First-principles data

ordered W0.5Mo0.5N (P6_3/mmc), +0.8% biaxial strain in the (0001) plane by DFT-PBEsol → cell length a 2.854 Å, c 11.38 Å, density 12.74 g/cm^3, average nearest-neighbor distance ⟨dNN⟩ 2.165 Å, d_min(W–first shell) 2.200 Å, maximum distance from W to its first-shell neighbors 2.200 Å
ordered Hf0.5Ti0.5OsAs (Amm2), -0.5% biaxial strain in the (100) plane by DFT (LDA) → cell length a 7.701 Å, b lattice parameter 11.11 Å, c 6.397 Å, density 13.77 g/cm^3, average nearest-neighbor distance ⟨dNN⟩ 2.528 Å, d_min(As–first shell) 2.454 Å
ScInN2 (R-3m) by DFT-PBE → cell length a 3.286 Å, c 15.77 Å, density 6.346 g/cm^3, average nearest-neighbor distance ⟨dNN⟩ 2.288 Å
ZrTi3O8 (P-4m2), at 12 GPa by DFT-PBE → cell length a 3.816 Å, c 9.598 Å, density 4.311 g/cm^3, average nearest-neighbor distance ⟨dNN⟩ 1.945 Å
beta-tetrabromosilane, at 1.5 GPa by r²SCAN+D3(BJ) → cell length a 9.622 Å, b lattice parameter 6.428 Å, c 9.701 Å, density 3.932 g/cm^3, average nearest-neighbor distance ⟨dNN⟩ 2.187 Å, d_min(Br–first shell) 2.185 Å [lab value: SiBr4 (P21/c): a = 10.132, b = 6.7, c = 10.239 Å (147 K, synchrotron X-ray powder diffraction, on the paper's own axes); SiBr4 (phase not stated) at ambient pressure: density 3.292 g/cm³ (202 K)]
ordered In0.8Ga0.2P0.6Sb0.4 (R3m) by DFT-PBEsol → cell length a 4.271 Å, c 52.88 Å, density 5.162 g/cm^3, average nearest-neighbor distance ⟨dNN⟩ 2.576 Å, d_min(In–first shell) 2.533 Å, maximum distance from In to its first-shell neighbors 2.811 Å
AlBN2 (Cm), +1.6% biaxial strain in the (100) plane by DFT-PBEsol → cell length a 5.625 Å, b lattice parameter 2.757 Å, c 4.908 Å, density 2.984 g/cm^3, average nearest-neighbor distance ⟨dNN⟩ 1.598 Å, d_min(B–first shell) 1.503 Å
HfZrSnS6 (P3m1), -2% biaxial strain in the (0001) plane by PBE+D3(BJ) → cell length a 3.560 Å, c 17.42 Å, density 5.044 g/cm^3, average nearest-neighbor distance ⟨dNN⟩ 2.541 Å, d_min(Zr–first shell) 2.540 Å, maximum distance from Zr to its first-shell neighbors 2.540 Å
ordered PbHf0.5Zr0.5O3 (I4mm), +2% biaxial strain in the (110) plane by DFT-r2SCAN → cell length a 5.856 Å, c 8.621 Å, density 8.768 g/cm^3, average nearest-neighbor distance ⟨dNN⟩ 2.132 Å, d_min(Hf–first shell) 1.967 Å, maximum distance from Hf to its first-shell neighbors 2.318 Å
ZnSiN2 (zinc silicon nitride) (P3m1), at 6 GPa by DFT-PBE → cell length a 3.041 Å, c 5.214 Å, density 4.832 g/cm^3, average nearest-neighbor distance ⟨dNN⟩ 1.781 Å, d_min(N–first shell) 1.654 Å, maximum distance from N to its first-shell neighbors 2.075 Å
Na2FeInF7 (Imma) by PBE+U → cell length a 7.559 Å, b lattice parameter 10.89 Å, c 7.807 Å
YZn3PAs2 (P-6m2) by DFT (LDA) → cell length a 4.392 Å, c 10.30 Å, density 4.497 g/cm^3, average nearest-neighbor distance ⟨dNN⟩ 2.368 Å
chalcopyrite copper indium selenide (I-42d), at 2 GPa by DFT-PBE → cell length a 5.801 Å, c 11.68 Å, density 5.684 g/cm^3, average nearest-neighbor distance ⟨dNN⟩ 2.468 Å, d_min(Se–first shell) 2.413 Å, maximum distance from Se to its first-shell neighbors 2.631 Å [lab value: CuInSe2 (chalcopyrite, I-42d) at ambient pressure: density 5.77 g/cm³; CuInSe2 (I-42d) at ambient pressure: a = 5.78 Å (experimental value quoted from Parkes et al.)]
TaNb5N6 (Imm2), -3% uniaxial strain along [001] by DFT-r2SCAN → cell length a 2.981 Å, b lattice parameter 17.33 Å, c 4.958 Å, density 9.460 g/cm^3, average nearest-neighbor distance ⟨dNN⟩ 2.199 Å, d_min(Ta–first shell) 2.189 Å
W2Mo2S7Se (P3m1), -1% biaxial strain in the (0001) plane by PBE+D3(BJ) → cell length a 3.134 Å, c 24.46 Å, density 6.888 g/cm^3, average nearest-neighbor distance ⟨dNN⟩ 2.408 Å, d_min(S–first shell) 2.387 Å, maximum distance from S to its first-shell neighbors 2.404 Å
YInN2 (R-3m) by DFT-PBEsol → cell length a 3.407 Å, c 15.96 Å, density 7.193 g/cm^3, average nearest-neighbor distance ⟨dNN⟩ 2.373 Å
h-boron nitride (P6_3/mmc), -3% biaxial strain in the (0001) plane by rev-vdW-DF2 → cell length a 2.435 Å, c 6.511 Å, density 2.466 g/cm^3, average nearest-neighbor distance ⟨dNN⟩ 1.406 Å, d_min(B–first shell) 1.406 Å, maximum distance from B to its first-shell neighbors 1.406 Å [lab value: unstrained BN (hexagonal (h-BN), P63/mmc): density 2.18 g/cm³; unstrained BN (hexagonal, P63/mmc): a = 2.5, c = 6.66 Å (298 K)]
Al4GaN5 (R3m) by DFT-PBEsol → cell length a 3.113 Å, c 38.12 Å, density 3.858 g/cm^3, average nearest-neighbor distance ⟨dNN⟩ 1.898 Å, d_min(Ga–first shell) 1.925 Å, maximum distance from Ga to its first-shell neighbors 1.954 Å
β-germanium(IV) nitride by DFT-PBEsol → cell length a 8.094 Å, c 3.098 Å, density 5.176 g/cm^3, average nearest-neighbor distance ⟨dNN⟩ 1.846 Å, d_min(N–first shell) 1.843 Å, maximum distance from N to its first-shell neighbors 1.859 Å [lab value: a = 8.038, c = 3.074 Å (powder); Ge3N4 (phase not stated): density 5.25 g/cm³ (300 K)]
Ta5VN6 (P-6), +1% uniaxial strain along [1-100] by DFT-r2SCAN → cell length a 5.206 Å, c 5.736 Å, density 12.91 g/cm^3, average nearest-neighbor distance ⟨dNN⟩ 2.071 Å, d_min(N–first shell) 2.031 Å, maximum distance from N to its first-shell neighbors 2.169 Å
indium(II) telluride-II, at 1 GPa by DFT-PBE → cell length a 6.226 Å, density 6.672 g/cm^3, average nearest-neighbor distance ⟨dNN⟩ 3.113 Å [lab value: InTe (I4/mcm) at ambient pressure: density 6.29 g/cm³ (298 K); InTe (cubic rocksalt, Fm-3m) at ambient pressure: a = 6.18 Å (300 K, powder X-ray diffraction)]
B2 ScAg (Pm-3m) by DFT-PBEsol → cell length a 3.383 Å, density 6.555 g/cm^3, average nearest-neighbor distance ⟨dNN⟩ 2.930 Å [lab value: a = 3.412 Å (CsCl type, 298 K)]
Ti4Co7Ge6 (Im-3m), at 6 GPa by DFT-PBEsol → cell length a 7.487 Å, density 8.228 g/cm^3, average nearest-neighbor distance ⟨dNN⟩ 2.411 Å, d_min(Ti–first shell) 2.647 Å, maximum distance from Ti to its first-shell neighbors 2.687 Å, change in cell volume -2.857 %
PbSi5C5Sn (P3m1), -0.8% biaxial strain in the (0001) plane by rev-vdW-DF2 → cell length a 3.096 Å, c 19.48 Å, density 5.407 g/cm^3, average nearest-neighbor distance ⟨dNN⟩ 1.997 Å, d_min(Sn–first shell) 2.248 Å, maximum distance from Sn to its first-shell neighbors 2.248 Å